Calculated properties

Task: estimate the r²SCAN result for SrCu2O3 (Cmmm) (-2.4% biaxial strain parallel to (010)).
Answer: a-axis lattice constant 3.838 angstrom, cell length b 11.69 angstrom, unit-cell edge length c 3.430 angstrom, density 5.668 g/cm^3, ⟨dNN⟩ 2.027 angstrom and shortest Sr–neighbor distance in the first coordination shell 2.574 angstrom
Experiment gives SrCu2O3 (Cmmm) a = 3.931, b = 11.563, c = 3.493 Å (powder, diffraction, on the paper's own axes).

Task: estimate the SCAN result for ScZn3B (Pm-3m).
Answer: formation energy 0.20 eV atom⁻¹

Task: estimate the TPSS result for CaMn2PAs (I4mm).
Answer: magnetic moment per atom 0.66 μB per atom

Task: estimate the GGA-PBE result for an atomically thin sheet of MoSe2 (molybdenum(IV) selenide) (under an in-plane biaxial strain of -3%).
Answer: ionization energy 5.18 eV

Task: estimate the RPBE result for CuAl3 (C2/m).
Answer: average volume per atom 15.3 Å^3/atom

Task: estimate the GGA-PBEsol result for CoCuRh4O8 (F-43m) (ε_[001] = -1.5%, uniaxial).
Answer: largest local spin magnetic moment μ_spin 2.384 Bohr magnetons, strain energy 0.789 meV/atom and uniaxial stress (tension positive) -1.526 GPa

Task: estimate the GGA-PBEsol result for In2GaAlS6 (Cm) (+1% biaxial strain parallel to (010)).
Answer: hole effective mass (harmonic mean over directions) 0.692 m_e, strain energy 0.755 meV/atom and direction-averaged in-plane stress σip (positive for tension) 0.744 GPa

Task: estimate the SevenNet-l3i5 (machine-learned potential) result for Fe3NiSb4 (P2/m).
Answer: average volume per atom 17.1 Å^3/atom

Task: estimate the GGA-PBEsol result for La3In (P63/mmc).
Answer: a-axis lattice constant 7.155 angstrom, unit-cell edge length c 5.559 angstrom, density 7.163 g/cm^3, ⟨dNN⟩ 3.323 angstrom, shortest La–neighbor distance in the first coordination shell 3.307 angstrom and d_max from La to its first coordination shell 3.848 angstrom

Q: What does GGA-PBEsol give for ordered Cd0.5Zn0.5Se (P3m1) (ε_[1-100] = -2%, uniaxial)?
A: The a-axis lattice constant is 4.077 angstrom, the unit-cell edge length c is 6.863 angstrom, the density is 5.563 g/cm^3, the ⟨dNN⟩ is 2.486 angstrom, the shortest Cd–neighbor distance in the first coordination shell is 2.594 angstrom and the d_max from Cd to its first coordination shell is 2.624 angstrom.

Task: estimate the GGA-PBEsol result for CsCl-type CaTl (Pm-3m).
Answer: density 7.295 g/cm^3, ⟨dNN⟩ 3.306 angstrom, a-axis lattice constant 3.818 angstrom and mean Ca-site bond distance (CN = 8) 3.306 angstrom
Experimentally, it has a = 3.85 Å (CsCl type).

Task: estimate the GGA-PBE result for Fe3Co2Pd5 (C2/m) (+1.6% biaxial strain parallel to (100)).
Answer: average volume per atom 13.9 Å^3/atom

Q: What does HSE06@PBE give for NaCaLaI6 (P312) (remark: doubtful)?
A: The calculated Eg is 6.08 eV.

Q: What does optB88-vdW give for ordered In0.5Ga0.5N (R-3m)?
A: The formation energy is -0.07 eV atom⁻¹.

Task: estimate the PBE+U result for K3B2V3O12 (P-62m).
Answer: formation energy -2.41 eV atom⁻¹

Q: What does GGA-PBEsol give for c-boron monophosphide?
A: The hole effective mass (harmonic mean over directions) is 0.277 m_e.

Q: What does PBE0@PBE give for GeO2 (germanium(IV) oxide) (C2/c) (-0.8% biaxial strain parallel to (001))?
A: The calculated Eg is 6.04 eV.
As measured, unstrained GeO2 (rutile, P42/mnm) has a band gap of 4.68 eV.

Q: What does GGA-PBEsol give for AlZn (P-6m2) (remark: without LO-TO splitting)?
A: The highest Γ-point phonon frequency is 234 1/cm.

Q: What does r2SCAN+rVV10 give for MgSnN2 (magnesium tin nitride) (P3m1) (remark: without LO-TO splitting)?
A: The highest Γ-point phonon frequency is 670 1/cm.

Q: What does HSE06@PBE give for Tl2SrPbI6 (C2/m)?
A: The calculated Eg is 3.09 eV.

Task: estimate the r²SCAN result for In3AlGa2As6 (P31m).
Answer: hole effective mass (harmonic mean over directions) 0.110 m_e, polycrystalline shear modulus in the Voigt-Reuss-Hill approximation 35.02 GPa, Hill-averaged Young's modulus 88.77 GPa, single-crystal elastic constant C11 112.4 GPa and single-crystal elastic constant C12 42.76 GPa

Q: What does MACE-MPA-0 (machine-learned potential) give for antifluorite Rb2S (Fm-3m) (-1% biaxial strain in the (001) plane)?
A: The average volume per atom is 39.3 Å^3/atom.
In the lab, unstrained Rb2S (Fm-3m) shows a volume of 37.31 Å³/atom (diffraction).

Task: estimate the r²SCAN result for Hf2GeNbO8 (Pmm2) (lattice fixed to that of Hf2ZrNbO8) (remark: doubtful).
Answer: density of states within about 0.4 eV of the Fermi energy 0.201 states/eV per atom

Task: estimate the GGA-PBEsol result for ordered GeSe0.5Te0.5 (P3m1) (ε_[11-20] = +1.5%, uniaxial) (remark: doubtful: the gap is so narrow that the bands may be inverted).
Answer: hole effective mass (harmonic mean over directions) 0.108 m_e

Task: estimate the GGA-PBEsol result for Mo4RuCo (R-3m).
Answer: formation energy 0.71 eV atom⁻¹

Q: What does GGA-PBE give for Na2MnCl4 (Pbam) (+3% [001] uniaxial strain, lateral dimensions fixed) (remark: doubtful)?
A: The average electron effective mass is 3.07 m_e.

Task: estimate the GGA-PBE result for Ga3AsSb2 (Imm2).
Answer: a-axis lattice constant 4.293 angstrom, cell length b 12.86 angstrom, unit-cell edge length c 6.049 angstrom, density 5.248 g/cm^3 and ⟨dNN⟩ 2.563 angstrom

Q: What does LDA give for HgZnSeTe (R3m) (-2% biaxial strain parallel to (10-10))?
A: The strain energy is 5.459 meV/atom and the direction-averaged in-plane stress σip (positive for tension) is -1.596 GPa.

Q: What does MACE-MPA-0 (machine-learned potential) give for ordered InTe0.5S0.5 (Fmmm) (+1% biaxial strain parallel to (001))?
A: The strain energy is 0.982 meV/atom and the direction-averaged in-plane stress σip (positive for tension) is 0.498 GPa.

Task: estimate the MACE-MPA-0 (machine-learned potential) result for Al6P2NAs3 (P31m).
Answer: lowest ω_opt(Γ) (< 0 if imaginary) 98.22 1/cm

Q: What does PBE+D3(BJ) give for WNb3Se7Te (P3m1) (-1.5% biaxial strain parallel to (0001))?
A: The strain energy is 5.874 meV/atom and the direction-averaged in-plane stress σip (positive for tension) is -2.740 GPa.

Q: What does optB88-vdW give for CaSnO2 (P4mm)?
A: The average electron effective mass is 0.41 m_e.